| formula | space group | case | method | remark | maximum zone-center phonon frequency (no LO-TO splitting) [1/cm] | lab value |
|---|---|---|---|---|---|---|
| ScInN2 | R-3m | +2.4% uniaxial strain along [1-100] | PET-MAD-S 1.6+D3(BJ) (machine-learned potential) | without LO-TO splitting | 607 | - |
| TlBr | - | 2D sheet | DFT (PBE) | without LO-TO splitting | 106 | - |
| AlIn | P4/mmm | - | PET-OMat-S (machine-learned potential) | doubtful: it relaxed to a cell whose proportions differ from the given one's by over 8%; without LO-TO splitting | 174 | - |
| ZrSn3S8 | R-3m | +0.75% biaxial strain in the (0001) plane | DFT (PBE) | without LO-TO splitting | 315 | - |
| LaNbO4 | P-4m2 | - | DFT (PBE) | without LO-TO splitting | 610 | LaNbO4 (monoclinic fergusonite, C2/c): highest zone-centre phonon = 803.4 cm⁻¹ (powder, 300 K, Raman spectroscopy) |
| PdCr2RuP4 | P-3m1 | - | MACE-MPA-0 (machine-learned potential) | without LO-TO splitting | 306 | - |
| B2 NiMn | Pm-3m | - | PET-OMat-S (machine-learned potential) | without LO-TO splitting | 243 | - |
| Ba3ZnP2O | P4/mmm | - | MACE-MPA-0 (machine-learned potential) | without LO-TO splitting | 438 | - |
| In2BSbAs2 | Imm2 | - | PET-OMat-S (machine-learned potential) | without LO-TO splitting | 563 | - |
| In3GaP4 | Cm | - | DFT (PBEsol) | without LO-TO splitting | 352 | - |
| ScLuO3 | P3m1 | at 10 GPa | DFT (PBEsol) | without LO-TO splitting | 584 | - |
| Bi2TiWO8 | C2 | - | PET-MAD-S 1.6 (machine-learned potential) | without LO-TO splitting | 786 | - |